First-principles data

Crystal; Space group; Functional; Calculated electronic band gap [eV]; experimental value
GaZrF₅; P4mm; DFT-HSE06; 5.17; -
K₂V₄O₉; I4̄; r2SCAN+U; 1.86; -
monoclinic BaBiO3; C2/m; DFT-HSE06; 0.68; -
RbNbOCl₄; P4; DFT-r2SCAN; 2.84; -
Tl₂SrP₄O₁₂; I4̄; DFT-HSE06; 5.58; -
(SO₂)(SCl₃)(SO₃Cl); P1; DFT-HSE06; 3.93; -
ThSeS; Pnma; DD-r2SCANH with spin-orbit coupling; 1.22; -
Sr₂InBSe₅; Pmc2₁; DFT-HSE06; 2.33; -
Sr₂Zn₃As₂O₂; I4/mmm; DFT-HSE06; 1.50; -
UCuSb₂; P2₁/m; r2SCAN+rVV10; 0.00; -
GaSiSe; R3̄m; r2SCAN+rVV10; 1.50; -
LuAuSe2; R-3m; r2SCAN+rVV10; 1.44; -
ZnTiN₂; P6₃mc; DFT-HSE06; 2.07; -
PbSb2O6-type SrSb₂O₆; P3̄1m; DFT-HSE06; 4.88; band gap 5.0 eV (powder, optical)
CsLiCd₂S₃; Pmm2; DFT-HSE06; 2.21; -
C₅H₂NBrCl₄; P1; r2SCAN+rVV10; 3.26; -